1. CsYIn₂Br₆ (R3): r2SCAN+SOC electron band mass 1.29 m_0
2. L12 TiAl₃: MEAM (force field) volume 16.4 Å^3/atom
3. TaCu₂Al₃ (P4mm): MACE-MPA-0 (machine-learned potential) volume 14.6 Å^3/atom
4. Ga4Al2PSb5 (P3m1): PBEsol stiffness matrix element C44 27.86 GPa, ν (Hill average) 0.264, hardness (Vickers, empirical estimate) 4.666 GPa, isotropic aggregate V_P 4.424 km/s, transverse wave speed c_T in a polycrystalline solid 2.505 km/s, Debye temperature (elastic) 275.3 K
5. TiPd₂Cd (P4/mmm): vdW-DF-cx formation energy per atom -0.57 eV atom⁻¹
6. Ta₂CB (P3̄m1): HSE06 formation energy per atom -0.25 eV atom⁻¹
7. MgGa₄As₄Se (R3m): PBEsol calculated E_gap 0.33 eV
8. Mg2ZnBe3As3H3 (R3): SOGGA calculated E_gap 0.00 eV
9. MgHgZnSe₃ (P3m1): MACE-MPA-0 (machine-learned potential) (remark: without LO-TO splitting) highest optical phonon frequency at Γ 283 cm^-1
10. ScTiInAl (I4/mmm): WC magnetic moment per atom 0.34 μB/atom
11. MgAgAlTe₃ (Cm): HSE06 volume 31.9 Å^3/atom
12. ordered Cd₀.₇₅Zn₀.₂₅Te₀.₇₅S₀.₂₅ (Pmm2), +2% uniaxial strain along [001]: PBEsol+D3 (remark: without LO-TO splitting) highest optical phonon frequency at Γ 286 cm^-1
13. Sc3Pd2Zn3Si (P-62m): PET-OMAD-S (machine-learned potential) volume 16.6 Å^3/atom
14. Ba₂RuAlO₆ (Fm3̄m), +1.5% shear strain between [110] and [001]: r2SCAN (remark: not the ground state) lowest zone-center optical phonon frequency (negative if imaginary) 139.0 cm^-1
15. RhPSe (P2₁3): PET-OMAD-S (machine-learned potential) isotropic aggregate V_P 6.064 km/s, transverse wave speed c_T in a polycrystalline solid 3.489 km/s, Debye temperature (elastic) 457.4 K
16. YVSe₄ (I4₁/a): AM05 (remark: doubtful: the gap is so narrow that the bands may be crossed or inverted) calculated smallest direct gap 0.133 eV
17. Li₂HgSnSeTe₃ (Cm): PET-OMat-S (machine-learned potential) lowest zone-center optical phonon frequency (negative if imaginary) 30.68 cm^-1
18. TiCuAl₂ (P4/mmm): LDA volume 13.9 Å^3/atom
19. K₂AcLuSe₄ (P2/m): DSH calculated E_gap 3.75 eV
20. CaMgPd2Si2 (P-3m1), on the lattice of CaMgPd2Ga2: HISS calculated E_gap 0.00 eV
21. BaSrAlGa3O8 (P3): PBEsol formation energy per atom -2.48 eV atom⁻¹
22. Y2AgCu3 (P4mm): PBEsol stiffness matrix element C33 136.4 GPa, stiffness matrix element C44 23.66 GPa, polarization-averaged intraband plasma energy 4.363 eV, unscreened plasma energy in the basal plane 4.758 eV, ħω_p,c 3.437 eV, (ρλ)_avg over directions 15.18 10⁻¹⁶ Ω m²
23. ordered Sn₀.₅Ge₀.₂Si₀.₃ (Imm2): MACE-MPA-0 (machine-learned potential) (remark: without LO-TO splitting) highest optical phonon frequency at Γ 353 cm^-1
24. L12 CrPt₃: PBEsol magnetic moment per atom 0.66 μB/atom [observed: saturation moment per atom = 0.63 μB (spontaneous magnetization)]
25. CuAl₂PS₂ (I4̄m2): PBEsol stiffness matrix element C13 71.66 GPa, stiffness matrix element C33 118.8 GPa, stiffness matrix element C44 48.57 GPa, ν (Hill average) 0.315, isotropic aggregate V_P 6.685 km/s, transverse wave speed c_T in a polycrystalline solid 3.474 km/s
26. CuSnS₃ (R3̄): r2SCAN+D3(BJ) calculated E_gap 0.00 eV
27. PtSeSO₈ (Cm), +1.6% biaxial strain in the (010) plane, other dimensions held: r2SCAN+D3(BJ) average nearest-neighbor distance 1.608 angstrom, shortest bond length from O to its first coordination sphere 1.417 angstrom, d_max from O to its first coordination shell 1.718 angstrom
28. Zn4SnSiO8 (I-4): rigid-ion Morse (force field) volume 12.4 Å^3/atom
29. ordered SrSe₀.₄S₀.₄Te₀.₂ (Cm): AM05 (remark: doubtful: it includes the strain energy of another functional's geometry) energy relative to the composition-weighted average of Sr₅Se₄Te and Sr₅S₄Te in their I4/m forms 4.029 meV per atom
30. HfO₂ (Pbcn): r2SCAN (remark: doubtful: two programs disagree under PBEsol) volume 12.3 Å^3/atom [observed: HfO2 (P21/c): volume = 11.53 Å³/atom (diffraction)]
31. AlPS₂Se₂ (P1): HSE06 volume 25.0 Å^3/atom
32. IrRuCuAl (F4̄3m): MACE-MPA-0 (machine-learned potential) bulk modulus 210 GPa